Within r²SCAN+rVV10, Al2CoS4 (I-42m) is found to have a mean atomic volume of 20.2 Å³/atom.
BiO5Sc2 (P1) was studied in r²SCAN+rVV10, where its theoretical smallest direct band-gap energy Eg,dir equals 2.11 eV.
RbSrSi2NH6F22 (P1) was studied in derived from DFT (r²SCAN), where its r2SCAN mean-field band gap underlying one-shot GW equals 4.62 eV.
Within r²SCAN+rVV10, KO7P2Y (P21/c) is found to have a formation energy from the elements of -2.94 eV/atom.
Within r2SCAN, BiNbO5Sr (Pna21) is found to have a theoretical smallest direct band-gap energy Eg,dir of 3.49 eV.
Within r²SCAN+rVV10, a (11-1)-oriented surface of H3NaSSe (C2/m) is found to have a surface energy per unit area of 0.12 J m-2.
Within HSE06, defect stannite Ga2Se4Zn is found to have a theoretical smallest direct band-gap energy Eg,dir of 2.07 eV, a mass per unit volume of 5.08 g/cm³ and an E_hull (compound itself excluded from the hull) of 9 meV atom⁻¹. Measurements on it find a band gap of 2.44 eV (defective stannite, single crystal, 0 K, temperature-dependent optical absorption). Measurements on Ga2Se4Zn (phase not stated) find a density of 5.13 g/cm³ (pycnometry).
Within r²SCAN+rVV10, I6N4O5Y4Zr4 (P-4m2) is found to have a bulk elastic modulus of 43 GPa.
CCaO3 (P21/c) was studied in PBEsol, where its mean atomic volume equals 9.7 Å³/atom. Experiment gives CCaO3 (R-3c) a volume of 12.27 Å³/atom (diffraction).
CsNiO2 (I-42d) was studied in r²SCAN+U, where its total magnetic moment per atom equals 0.00 Bohr magnetons per atom.
The (010) surface of CsNdHgPo3 (Cmcm) was studied in r²SCAN+rVV10, where its surface energy per unit area equals 0.25 J m-2.
Within r2SCAN, Ba2MoN2 (Pmmn) is found to have a theoretical electronic band gap of 0.00 eV.
Within r²SCAN+rVV10, V2O5 (Pnma) is found to have a mass per unit volume of 3.49 g/cm³, an E_hull (compound itself excluded from the hull) of 26 meV atom⁻¹ and a cohesive energy of 5.93 eV/atom. In the lab, V2O5 (Pmmn) shows a cohesive energy of 5.6292 eV per atom (0 K). In the lab, V2O5 (α, Pmmn) shows a density of 3.4 g/cm³.
The (10-11) surface of Be4SiN4 (P63mc) was studied in r2SCAN (remark: may be polar), where its surface energy per unit area equals 1.99 J m-2.
Within r²SCAN+rVV10, Cu3O6V (P-1) is found to have a formation energy from the elements of -1.36 eV/atom.
Fe16Hf3InTi4 (P-43m) (double counting: fixed, bands: r2scan, kelvin: 600) was studied in r²SCAN+DMFT at 600 K with a fixed double counting, where its magnetic-ion contribution to the states at the poorer edge of the DMFT gap (0 if there is no gap or a wide band sets it) equals 0.00 %.
A (101)-oriented surface of N2NaSb (I-42d) was studied in r2SCAN, where its WF equals 4.43 eV.
Within diffusion Monte Carlo on cohesion (with LDA's fixed nodes, against r²SCAN), BaF6Si (R-3m) is found to have a cohesive energy correction ΔE_coh from diffusion quantum Monte Carlo of 0.01 eV/atom.
Within r²SCAN+U, LuCuO3 (C2/m) is found to have an elastic shear modulus of 63 GPa and an elastic modulus of 167 GPa.
In2Te4Zn (I-42m) was studied in r²SCAN+rVV10, where its mass per unit volume equals 5.69 g/cm³ and its cohesive energy equals 2.90 eV/atom. When In2Te4Zn (chalcopyrite type) is measured, the density is 5.825 g/cm³ (X-ray density).
Within r2SCAN, O6RuZr2 (Pc) is found to have a total magnetic moment per atom of 0.01 Bohr magnetons per atom.
AsFe2O5 (C2/c) was studied in r²SCAN+U, where its maximum altermagnetic spin splitting equals 0.41 eV and its average altermagnetic spin splitting equals 0.088 eV.
Within r²SCAN+rVV10, Mn3SSe2 (P-3m1) is found to have a theoretical smallest direct band-gap energy Eg,dir of 1.95 eV.
Within r2SCAN, InRuO3 (P-1) (remark: the magnetic order is undecided) is found to have a largest site-resolved magnetic moment of 0.69 μ_B, a magnetisation μ0M of 0.20 T, an abs((N_↑ − N_↓)/(N_↑ + N_↓)) at EF of 100 % and an energy by which FM order is favored over the best competing order of 3 meV per magnetic atom.
Within r2SCAN, HfO6RuZn (P-421m) (remark: the magnetic order is undecided) is found to have an energy by which FM order is favored over the best competing order of 3 meV per magnetic atom.
Within r²SCAN+rVV10, Gd3O4 (Pnma) is found to have a total magnetic moment per atom of 0.00 Bohr magnetons per atom.
Be4Ni3Al5O16 (P1) was studied in HSE06, where its formation energy from the elements equals -2.50 eV/atom.
Mg2Sc2Se5 (P-3m1) was studied in r²SCAN+rVV10, where its total magnetic moment per atom equals 0.00 Bohr magnetons per atom.
Ti5Mn4Ga (P4/mmm) was studied in PBEsol (remark: the magnetic order is undecided), where its largest site-resolved magnetic moment equals 0.77 μ_B, its magnetisation μ0M equals 0.11 T, its abs((N_↑ − N_↓)/(N_↑ + N_↓)) at EF equals 28 % and its energy by which FM order is favored over the best competing order equals 0.0 meV per magnetic atom.
CoPd6PtSi4 (P-62m) was studied in r2SCAN, where its mean atomic volume equals 14.0 Å³/atom.
Mg3P2Se2Sn (Pmn21) was studied in r²SCAN+rVV10, where its formation energy from the elements equals -0.81 eV/atom.
Within r²SCAN+rVV10, Ag2O2Te (R-3m) is found to have a theoretical electronic band gap of 1.56 eV.